Zr2NbMo3 in R-3m; r2SCAN; density: 8.333 g/cm³; mean distance to the nearest neighbour: 2.851 Å; lattice constant a: 5.378 Å; lattice constant c: 13.44 Å; mean distance from the Zr site to its 16 nearest neighbours: 3.210 Å
TaPt3 in Pm-3m; r²SCAN-L; volume: 16.0 Å³ per atom [measured: TaPt3 (Pmmn): volume 15.39 Å³/atom (diffraction)]
BaAl2AuZn in I4mm, no. 107; HISS; density of states within about 0.2 eV of the Fermi level: 0.423 states/eV per atom
CdHgSTe in Pmm2, no. 25; HSE06 (remark: without LO-TO splitting); highest zone-center phonon frequency: 233 cm⁻¹